Calculated properties

Crystal	Space group	Case	experiment	Functional	Remark	Volume [Å³/atom]
In3N2As	P63mc	-	-	PET-OMAD-S (machine-learned potential)	-	19.1
vanadium aluminum carbide MAX phase	-	(10-10) plane strained biaxially by -1.5%	-	HISS	-	11.2
manganese diselenide	P63/mmc	-	MnSe2 (Pa-3): volume = 22.02 Å³/atom (diffraction)	BEEF-vdW	not the ground state	22.2
Fr4Au4Se3S	Imm2	at 4.5 GPa	-	GGA-PBEsol	-	29.8
scandium monoselenide	P-6m2	-	ScSe (Fm-3m): volume = 20.09 Å³/atom (diffraction)	PET-OMAD-S (machine-learned potential)	-	19.8
In3Al2P2Bi3	R3m	-	-	GGA-PBEsol	-	30.2
ScBS3	C2/m	-	-	PET-OMAD-S (machine-learned potential)	-	15.9
WMoO6	R3m	P = 6 GPa	-	revPBE0	-	13.6
magnesium indium telluride	I-42m	-	-	r²SCAN	-	36.0
magnesia	P42/mnm	-	MgO (Fm-3m): volume = 9.34 Å³/atom (300 K, diffraction)	HSE	-	12.4
AlSiCN	P3m1	(0001) plane strained biaxially by +1.2%	-	GGA-PBEsol	-	10.6
YZrBi	P4/nmm	-	-	SevenNet-0 (machine-learned potential)	-	27.2
Ti3ZnAl2	P4/mmm	-	-	OFR2	-	15.5
alpha-cristobalite silicon dioxide	-	-	volume = 14.40 Å³/atom (338 K, diffraction)	DFT-LDA	-	13.9
Ca3Ga2O6	I4/mmm	-	-	GGA-PBEsol	-	12.2
half-Heusler ZrRuTe	-	-	-	DFT-LDA	-	20.0
In5GaAsPSb4	Cm	uniaxially strained by +0.5% along [100]	-	DFT-LDA	-	30.1
RhPt5	Cmmm	(010) plane strained biaxially by +1.5%	-	r²SCAN	-	15.2
YMnIr2Al	I-4m2	-	-	HSE	not the ground state	18.1
Zr3MnO	Pm-3m	-	-	HSE	-	17.6
SnGe4Pb7	P3m1	-	-	DFT-LDA	-	26.0
SrPdRhGe2	I-4m2	-	-	DFT-LDA	-	18.3
Sn3Si2Ge	Cm	-	-	GGA-PBEsol	-	27.3
CsMg4As3	P4/mmm	-	-	SCAN+rVV10	-	26.5